Computed values

1. CaLi₂I₄ (space group C2/m, no. 12): LDA calculated direct band gap 3.793 eV
2. (100)-oriented Ga₃CuBa surface (space group I4mm, no. 107), 4.4 Å thin film: HSE06 calculated energy band gap 0.00 eV
3. BiIr₂Ca₅ (space group Fmmm, no. 69), neutral Ir_{Ca} center (14-fold site), 32-atom simulation cell, with respect to the elemental phases: LDA (remark: doubtful: it includes the strain energy of another functional's geometry) ΔEf 1.97 eV
4. Sr2TiO3F2 (space group P4/nmm), (100) surface, 3.8 Å film: BEEF-vdW (remark: doubtful: it includes the strain energy of another functional's geometry) surface formation energy 0.49 J/m²
5. FePtO₂ (space group R3̄m, no. 166): r2SCAN-L DOS within ~0.2 eV of EF 0.846 states/eV per atom, Fermi-surface average of vF 2.689 10⁵ m/s, spin polarisation near the Fermi level -18.91 %, maximum spin magnetic moment on a single atom 3.601 μB
6. Al₂Pt₄ScY (space group P6̄m2, no. 187): AM05 DOS within ~0.4 eV of EF 0.499 states/eV per atom
7. NbTa₃C (space group P1̄, no. 2), neutral V_{Ta} center (site 1 of 3), 30 atoms per supercell: PBEsol DOS within ~0.4 eV of EF 0.672 states/eV per atom
8. FeTa₄P (space group P4/mcc, no. 124), Pt_{Fe} center, substitution level 1/4: MS-PBEl DOS within ~0.4 eV of EF 0.757 states/eV per atom
9. (100)-oriented ZnSeF surface (space group C2, no. 5), 6.8 Å thin film: PBEsol electron affinity χ 5.60 eV
10. IrCaO₃ (space group Cmcm, no. 63): r2SCAN+SOC calculated energy band gap 0.00 eV; vs experiment: band gap = 0.34 eV (post-perovskite, resistivity)
11. (010)-oriented Ga₂In₂STe₅ surface (space group Cm, no. 8), 8.3 Å thin film: r²SCAN calculated direct band gap 1.639 eV
12. (112̄0)-oriented Ba₂NH surface (space group P3̄m1, no. 164), 3.9 Å thin film: HSE06 z_max − z_min of the slab's atomic positions 2.098 angstrom, shortest interatomic contact 2.490 angstrom
13. Mg2Ga (space group P-62c): WC (remark: doubtful) DOS within ~0.4 eV of EF 0.332 states/eV per atom
14. (100)-oriented HgCuSI surface (space group Pna2₁, no. 33), 10.6 Å thin film: r²SCAN electron affinity χ 4.00 eV
15. Ge (space group P4₃2₁2, no. 96), Se_{Ge} center (site 1 of 2), substitution level 1/48: GAM (remark: doubtful: it includes the strain energy of another functional's geometry) substitution energy E_sub 0.81 eV
16. Nb3S4 (space group P63/m), Te substituting for S (6-fold site), 1 in 16: AM05 DOS within ~0.4 eV of EF 0.462 states/eV per atom
17. (100)-oriented TaLa₂N₃O surface (space group Immm, no. 71), 9.9 Å thin film: LDA (remark: doubtful: it includes the strain energy of another functional's geometry) surface formation energy 1.46 J/m²
18. Al₇CuNiPt₃ (space group Amm2, no. 38), neutral Ni_{Pt} center (next to 7 Al and 1 Ni), 24 atoms per supercell: optB88-vdW DOS within ~0.4 eV of EF 0.390 states/eV per atom
19. Al₁₆Ir₇Ti₆ (space group Fm3̄m, no. 225), neutral V_{Ti} center, 29 atoms per supercell: r²SCAN DOS within ~0.4 eV of EF 0.522 states/eV per atom
20. Pd₂NbZr₃ (space group P4/mmm, no. 123): PET-OMat-S (machine-learned potential) Hill-averaged shear modulus GH 30.30 GPa, VRH Young's modulus 84.13 GPa, elastic constant C11 149.6 GPa, elastic constant C12 127.5 GPa, elastic constant C13 106.3 GPa, elastic constant C33 151.9 GPa
21. (112̄0)-oriented Ga₂Y₂Se surface (space group R3̄m, no. 166), 4.1 Å thin film: LDA (remark: doubtful: it includes the strain energy of another functional's geometry) surface formation energy 1.32 J/m²
22. (010)-oriented TlAgS surface (space group Pnma, no. 62), 8.7 Å thin film: MS0 calculated direct band gap 1.595 eV
23. VHfBr₆ (space group P3̄1m, no. 162), Se_{Br} center, substitution level 1/18: HSE06+D3(BJ) calculated largest spacing between adjacent energy levels near the Fermi level 1.900 eV, calculated energy of the lowest unoccupied state relative to the highest occupied state 1.900 eV, cell spin magnetic moment 8 μB, maximum spin magnetic moment on a single atom 2.589 μB
24. (111)-oriented Rh₃Ir surface (space group Pm3̄m, no. 221), 4.4 Å thin film: r²SCAN DOS within ~0.2 eV of EF 1.529 states/eV per atom